Computed values

| formula | case | experiment | method | lattice constant a [Å] | lattice constant b [Å] | lattice constant c [Å] | density [g/cm³] | mean distance to the nearest neighbour [Å] | shortest distance from Sn to its first shell of neighbours [Å] |
|---|---|---|---|---|---|---|---|---|---|
| mohite (dicopper tin trisulfide) | -1.2% uniaxial strain along [010] | Cu2SnS3 (Cc): a = 6.65, b = 11.53, c = 6.66 Å (powder, on the paper's own axes); unstrained Cu2SnS3 (monoclinic, Cc): density = 4.708 g/cm³ (single crystal, X-ray density) | GGA-PBEsol | 6.629 | 11.28 | 6.655 | 4.859 | 2.291 | 2.410 |